sphalerite (ZnS), +1.5% uniaxial strain along [111] by GW (G0W0 from PBE) → computed smallest valence-to-conduction band gap at the same k-point 3.299 eV [observed: unstrained ZnS (sphalerite, F-43m): band gap 3.54 eV (298 K)]
Ir-Pt-Ag compound IrPtAg₂ (P4/mmm) by PBEsol → bulk modulus B0 204 GPa
Zr₂CP (P3̄m1) by r2SCAN (remark: without LO-TO splitting) → highest optical phonon frequency at Γ 512 1/cm
fluorite-type SrCl₂ (Fm3̄m) by r2SCAN → cell volume per atom 28.6 Å³/atom [observed: volume 28.23 Å³/atom (diffraction)]
baddeleyite-type HfO₂ by PBE → cell volume per atom 11.8 Å³/atom [observed: volume 11.53 Å³/atom (diffraction)]
TiNbN2 (P-6m2) by PET-OMAD-S (machine-learned potential) → Voigt–Reuss–Hill shear modulus 170.9 GPa, E_VRH 424.9 GPa, stiffness matrix element C11 504.6 GPa, stiffness matrix element C12 135.3 GPa, stiffness matrix element C13 141.3 GPa, stiffness matrix element C33 649.9 GPa
hcp Re, -3% biaxial strain in the (10-10) plane by LDA+SOC (remark: doubtful) → average band velocity magnitude at EF 4.716 10⁵ m/s
CuTaW2 (P4mm) by PBEsol → electronic DOS in a window of about ±0.2 eV centered on the Fermi energy 0.437 states/eV per atom, average band velocity magnitude at EF 3.887 10⁵ m/s, Voigt–Reuss–Hill shear modulus 107.0 GPa, E_VRH 281.6 GPa, stiffness matrix element C11 384.6 GPa, stiffness matrix element C12 203.9 GPa